First-principles data

compound & space group & method & volume [Å³/atom] & measured \\
\hline
AgMg₈Pd₂ & C2/m & DFT (r2SCAN) & 18.8 & - \\
YClF2 & Cmcm & DFT (r2SCAN) & 15.7 & - \\
B₄GdV & Pbam & DFT (r2SCAN) & 10.2 & - \\
Ag3Au4Ga2 & C2/m & DFT (r2SCAN) & 17.2 & - \\
TlV5S8 & Cm & DFT (r2SCAN) & 18.3 & TlV5S8 (C2): volume = 17.02 Å³/atom (diffraction) \\
Hg₂MnSe₆Ta₂ & C2/m & r2SCAN+rVV10 & 26.2 & - \\
AsBaSb & Amm2 & r2SCAN+rVV10 & 32.1 & - \\
Fe₃RuSc₂ & P6₃/mmc & DFT (r2SCAN) & 15.1 & - \\
CoPY & P6₃/mmc & DFT (r2SCAN) & 16.9 & - \\
K₄MnTe₈Y₃ & R3̄m & r2SCAN+rVV10 & 34.0 & - \\
GaNi₄Sb₁₂ & Im3̄ & DFT (r2SCAN) & 23.1 & - \\
Y2Pt4CuP3 & P-4m2 & DFT (r2SCAN) & 16.9 & - \\
La₉Mg₂Sc & P4/mmm & DFT (r2SCAN) & 33.9 & - \\
CuInPoSe & I2₁2₁2₁ & r2SCAN+rVV10 & 28.3 & - \\
Ca2MgCr2O8·2H2O & P-1 & r2SCAN+U & 10.4 & - \\
B₁₀CaO₁₉Pr₂ & C2 & DFT (r2SCAN) & 10.2 & - \\
SrNiIn5 & P4/mmm & DFT (r2SCAN) & 23.9 & - \\
AlGa₂Sn & R3̄m & DFT (r2SCAN) & 20.1 & - \\
Cu₄MgTiZn₂ & P4/mmm & DFT (r2SCAN) & 13.4 & - \\
C₄H₄N₆O₇ & P1̄ & r2SCAN+rVV10 & 10.7 & volume = 11.13 Å³/atom (100 K, diffraction) \\
Na2Fe2Br7 & P1 & r2SCAN+U+rVV10 & 30.3 & - \\
C₄H₆N₄O₄ & P1̄ & r2SCAN+rVV10 & 8.5 & volume = 9.98 Å³/atom (293 K, diffraction) \\
FePt₂Rh₆ & P4₂/mnm & DFT (r2SCAN) & 14.0 & - \\
Cl₉Rb₃W₂ & P6₃/mmc & r2SCAN+U+rVV10 & 27.0 & - \\
ZnAl5 & Cm & DFT (r2SCAN) & 15.8 & - \\
Rh₉RuV₂ & P4/mmm & DFT (r2SCAN) & 13.5 & - \\
BiMnO₆Ru & P4₂nm & r2SCAN+U & 11.9 & - \\
TiPd12Ag3 & P4/mmm & DFT (r2SCAN) & 15.3 & - \\
BiLaOZn & P4/nmm & DFT (r2SCAN) & 22.3 & - \\
sillenite-type Bi₁₂GaO₂₀ & - & DFT (r2SCAN) & 15.7 & - \\
Al₂CuSc₄Zn & R3̄m & DFT (r2SCAN) & 18.7 & - \\
ordered RhSeBr₀.₅Cl₀.₅ & Cm & r2SCAN+rVV10 & 21.7 & - \\